Calculated properties

We ran HSE06 on GeO2 (space group Cmcm) and found that its computed Eg is 3.27 eV. In the lab, GeO2 (rutile, P42/mnm) shows a band gap of 4.68 eV (10 K, optical absorption).
When Ir3Ta (space group P6_3/mmc) is calculated with r2SCAN, the E_form is -0.74 eV per atom.
We ran r2SCAN on B2Cr3Mn (space group Fdd2) and found that its net magnetization is 0.23 Bohr magnetons per atom.
We ran r2SCAN on monoclinic Na3YCl6 (space group P21/c) and found that its incompressibility is 22 GPa.
When AlCuO2 (space group I-4m2) is calculated with PBE, the computed Eg is 1.56 eV.
We ran vdW-DF-cx on zavaritskite (BiFO) and found that its D_calc is 9.34 g/cm^3 and its energy above the convex hull of competing phases is -34 meV atom⁻¹. As measured, it has a density of 9.21 g/cm³ (zavaritskite, calculated from X-ray cell).
We ran r2SCAN on LiSc3Al2 (space group P4/nmm) and found that its E_form is -0.33 eV per atom.
When DyKS2 (space group R-3m) is calculated with HSE06 (remark: 4f levels left out), the computed direct band gap is 3.88 eV.
When ClLiOPb (space group C2/m) is calculated with an optimally tuned hybrid (PBE-based, with a spin-orbit correction), the computed Eg^dir − Eg (optimally tuned hybrid) is 0.28 eV.
When CdMgMnTe3 (space group P3m1) is calculated with r2SCAN, the E_form is -0.73 eV per atom.
When tetragonal CsAuI3 perovskite (space group I4/mmm) is calculated with HSE06, on r2SCAN+rVV10's cells, the pressure derivative of the HSE06 energy gap is -329.2 meV per GPa and the HSE06 band gap volume deformation potential is 5.36 eV.
When BiSeI (space group Pnma) is calculated with HSEsol, the computed Eg is 2.13 eV. Experimentally, BiSeI (Pnma) has an optical gap of 1.32 eV (light polarised E perpendicular to c).
When α′-HfMo2O8 is calculated with DD-r2SCANH with spin-orbit coupling, the computed Eg is 6.33 eV.
When Li2CuO2 (space group P21/c) is calculated with r2SCAN+rVV10, the D_calc is 4.25 g/cm^3, the energy above the convex hull of competing phases is 143 meV atom⁻¹ and the E_coh is 4.04 eV per atom. Measurements on Li2CuO2 (Immm) find a density of 3.68 g/cm³ (single crystal, X-ray diffraction).
When FeIK2O6 (space group P-31c) is calculated with r2SCAN+U, the E_form is -1.31 eV per atom.
When KNi4Te4 (space group I4/mmm) is calculated with r2SCAN+rVV10, the largest local moment is 0.57 μ_B, the magnetisation μ0M is 0.00 T, the magnitude of the spin polarization at the Fermi level is 0.0 % and the energetic preference for ferromagnetism over the lowest-lying alternative ordering is -5 meV per magnetic atom.